Task: estimate the PBE+D3(BJ) result for Ag<sub>2</sub>Ga<sub>2</sub>Se<sub>3</sub>Te in #156.
Answer: volume 24 Å³/atom

Task: estimate the GGA-PBEsol result for hcp Zn in #194.
Answer: volume 14 Å³/atom
In the lab, it shows a volume of 15.21 Å³/atom (diffraction).